First-principles data

Calculations on ordered Si0.5Ge0.5 (#156) with MACE-MPA-0 (machine-learned potential) yield a volume of 22 Å³ per atom.
Calculations on ordered Sc0.6Al0.4N (#139) with LDA yield a volume of 10 Å³ per atom.
Calculations on PbGeTi2O6 (#107) with PET-OMat-S (machine-learned potential) yield a volume of 14 Å³ per atom.
Calculations on InNaO (#123) (+0.75% (110) biaxial strain) with PET-MAD-S 1.6 (machine-learned potential) yield a volume of 17 Å³ per atom.
With PET-OMAD-S (machine-learned potential), we obtain for Pb2NbZrO6 (#225) ([110] axis strained uniaxially by +1%) a volume of 14 Å³ per atom.
With PBEsol, we obtain for Ag2CuTi (#123) (under 16 GPa pressure) a volume of 14 Å³ per atom.
When unstrained ThRu2 (Fd-3m) is measured, the volume is 18.67 Å³/atom (diffraction). With PBEsol, we obtain for ThRu2 (#227) (+2% (001) biaxial strain) a volume of 18 Å³ per atom.
Calculations on ordered In0.75Ga0.25Se0.75S0.25 (#156) (+3% (0001) biaxial strain) with PBE+D3(BJ) yield a volume of 28 Å³ per atom.
With PBEsol, we obtain for ordered Sn0.0625Si0.4375Ge0.5 (#6) (+1% (100) biaxial strain) a volume of 22 Å³ per atom.
Calculations on Cd6Se5Te (#8) (+1.5% (010) biaxial strain) with Stillinger-Weber (force field) yield a volume of 29 Å³ per atom.
Calculations on GeSi2 (#8) ([010] axis strained uniaxially by +2%) with GFN1-xTB (tight binding) yield a volume of 23 Å³ per atom.
With PET-OMAD-S (machine-learned potential), we obtain for TaVN2 (#187) (+1% (0001) biaxial strain) a volume of 10 Å³ per atom.
With vdW-DF-C09, we obtain for BaMnAsCl (#8) (+1.2% (001) biaxial strain) a volume of 28 Å³ per atom.
When Ru (P63/mmc) is measured, the volume is 13.55 Å³/atom (diffraction). Calculations on hcp ruthenium (#194) with GFN1-xTB (tight binding) yield a volume of 14 Å³ per atom.
Calculations on InB3N4 (#44) with PET-OMat-S+D3(BJ) (machine-learned potential) yield a volume of 12 Å³ per atom.
Experiment gives MoB2 (P6/mmm) at ambient pressure a volume of 8.36 Å³/atom (diffraction). Calculations on MoB2 (molybdenum diboride) (#194) (under 4 GPa pressure) with PET-OMAD-S (machine-learned potential) yield a volume of 9 Å³ per atom.
With PET-OMAD-S (machine-learned potential), we obtain for Y2NP (R-3m) (-0.8% uniaxial strain along [1-100]) a volume of 18 Å³ per atom.
With PBEsol, we obtain for ordered Ta0.5Nb0.5C (#166) a volume of 11 Å³ per atom.
Experimentally, Nb5Si3 (I4/mcm) has a volume of 15.91 Å³/atom (diffraction). With PBE, we obtain for Nb5Si3 (P63/mcm) a volume of 16 Å³ per atom.
Calculations on ordered Sn0.25Si0.25Ge0.5 (#156) with PBEsol yield a volume of 25 Å³ per atom.
With r2SCAN, we obtain for KLaRu2O6 (#121) (+0.75% (001) biaxial strain) a volume of 12 Å³ per atom.
Calculations on CoPdNi2Ge4 (#6) (-1.2% (001) biaxial strain) with PBEsol yield a volume of 14 Å³ per atom.
With PBE, we obtain for ordered Hf0.5Zr0.5O2 (#65) a volume of 13 Å³ per atom.
With AM05, we obtain for cubic Ba2BiTaO6 (Fm-3m) (+1% uniaxial strain along [111]) a volume of 16 Å³ per atom.
Experiment gives GaAs (F-43m) a volume of 22.59 Å³/atom (diffraction). With GFN1-xTB (tight binding), we obtain for wurtzite GaAs (P63mc) a volume of 24 Å³ per atom.
Measurements on BaZnOS (Cmcm) find a volume of 19.47 Å³/atom (240 K, diffraction). With LDA, we obtain for BaZnOS (barium zinc oxysulfide) (#63) a volume of 18 Å³ per atom.
Calculations on IrAu (#221) with rSCAN yield a volume of 16 Å³ per atom.
With PBEsol, we obtain for RbSnBr3 (rubidium tin bromide) (#221) a volume of 38 Å³ per atom.
Calculations on Li2NbBiO6 (R3) with r²SCAN+rVV10 yield a volume of 12 Å³ per atom.
With CHGNet 0.3.0 (machine-learned potential), we obtain for Pb3HfTi2O9 (#65) (under 3 GPa pressure) a volume of 13 Å³ per atom.
In experiments on unstrained TiN (Fm-3m), the volume is 9.49 Å³/atom (diffraction). With r2SCAN, we obtain for rock salt titanium nitride (-1.5% (001) biaxial strain) a volume of 9 Å³ per atom.
Calculations on Cs2PNO6 (#6) with PET-MAD-S 1.6 (machine-learned potential) (remark: doubtful: it relaxed to a cell whose proportions differ from the given one's by over 8%) yield a volume of 22 Å³ per atom.